trigonal GaAuS$_2$ (space group #156) | PBE+D3(BJ) | volume per atom 21.3 Å3/atom
trigonal Ni$_2$PtPdCo$_2$ (space group #156), uniaxial strain ε = +1.6% along [0001] | DFT (PBEsol) | a 2.597 Å | lattice constant c 12.62 Å | theoretical density 12.09 g/cc | avg. NN distance r$_{NN}$ 2.487 Å | d$_{min}$(Pt–first shell) 2.597 Å | distance from platinum to the furthest atom in its first coordination sphere 2.679 Å
TlAg3Se2 (space group C2/m) | HSE06@PBE | calculated bandgap energy 1.06 eV
tetragonal BaFCl (space group #129), +2.25% equibiaxial strain in (001), other strain components zero | MACE-MPA-0+D3(BJ) (machine-learned potential) | total energy per atom referenced to zero strain 6.539 meV per atom | direction-averaged in-plane stress σ$_{ip}$ (positive for tension) 1.850 GPa
trigonal Sn$_3$TiS$_2$Se$_6$ (space group #156), P = 4.5 GPa | DFT (LDA) | calculated bandgap energy 0.00 eV
hexagonal CdRh (space group #194) | PET-MAD-S 1.6 (machine-learned potential) | volume per atom 19.8 Å3/atom
cubic NiNbSi (space group #216), under biaxial strain of -2.25% in the (111) plane | DFT (PBE) | average DOS within approximately ±0.2 eV of the Fermi level 0.936 states/eV per atom | mean Fermi speed 3.075 10⁵ m/s | total energy per atom referenced to zero strain 13.79 meV per atom | direction-averaged in-plane stress σ$_{ip}$ (positive for tension) -6.347 GPa
hexagonal AgB (space group #194) | optB88-vdW | average DOS within approximately ±0.2 eV of the Fermi level 0.226 states/eV per atom | mean Fermi speed 5.962 10⁵ m/s
MoWS$_4$, 2D slab, +2.25% in-plane biaxial strain | HSEsol | CBM depth below vacuum 4.28 eV
SnGe3Si2N8 (space group Pm) | mBJ | calculated bandgap energy 3.55 eV
Al3PAs2 (space group I-4m2) | r²SCAN+rVV10 | bulk modulus K 83 GPa
orthorhombic Hf$_7$Sr (space group #25), under biaxial strain of +1.5% in the (001) plane | WC | average DOS within approximately ±0.2 eV of the Fermi level 0.874 states/eV per atom
trigonal Ag$_2$WTiS$_4$ (space group #156), P = 1 GPa | DFT (PBE) | volume per atom 17.9 Å3/atom
fluorite-type NiSi$_2$, P = 12 GPa | DFT (PBEsol) | volume per atom 12.2 Å3/atom; vs observed: NiSi2 (Fm-3m) at ambient pressure: volume = 13.17 Å³/atom (diffraction)
cubic Ru$_3$ZrC (space group #221) | DFT (r2SCAN) | average DOS within approximately ±0.2 eV of the Fermi level 0.293 states/eV per atom
tetragonal LaOCl (space group P4/nmm), -1.5% biaxial strain in the (001) plane | HSE06@PBE | calculated lowest direct bandgap 6.242 eV
OsGe (space group P213) | DFT (PBEsol) | theoretical density 15.03 g/cc | avg. NN distance r$_{NN}$ 2.439 Å | a 4.880 Å | average distance from the Ge site to its 4 nearest neighbors 2.468 Å
InGaSe2 (space group R3m), +1% biaxial strain in the (0001) plane | DFT (LDA) | lowest zone-centre optic mode frequency (negative when imaginary) 47.16 cm⁻¹
rhombohedral SiGe (space group #166), under biaxial strain of +0.5% in the (0001) plane | DFT (PBEsol) | volume per atom 21.6 Å3/atom
trigonal ZnMgSSe (space group #156), +1.6% [0001] uniaxial strain, lateral dimensions fixed | PBEsol0 | calculated bandgap energy 3.54 eV
tetragonal TiZr$_2$Hf$_2$N$_5$ (space group #107), shear strain of +2.4% between the [001] and [110] directions | DFT (LDA) | avg. NN distance r$_{NN}$ 2.176 Å | d$_{min}$(Zr–first shell) 2.163 Å | distance from zirconium to the furthest atom in its first coordination sphere 2.307 Å
cubic Ba$_3$GeTe$_4$ (space group #221) | DFT (PBEsol) (remark: doubtful) | calculated bandgap energy 0.48 eV
rhombohedral Ga$_5$P$_3$As$_2$ (space group #160), +2.4% equibiaxial strain in (0001), other strain components zero | PW91 | electron effective mass m* 0.04 mₑ
monoclinic Sc$_4$Y$_3$N$_7$ (space group #12), ordering with C2/m symmetry, 52% of pairs unlike | PET-OMAD-S (machine-learned potential) | relative energy vs. the C2/m ordering with 48% heteroatomic pairs 8.276 meV per atom